Simulation summary

1. stishovite (SiO2) [P42/mnm], (110)-oriented surface, film 14.8 angstroms in thickness: HSE06@PBE calculated smallest valence-to-conduction band gap at the same k-point 5.996 eV; vs measured: bulk SiO2 (P42/mnm): optical gap 8.75 eV (single crystal, 290 K, optical absorption threshold)
2. ordered Si0.5Ge0.5 (100) [C2/c], 9.6 Å thick hydrogen-passivated film: r²SCAN calculated smallest valence-to-conduction band gap at the same k-point 1.331 eV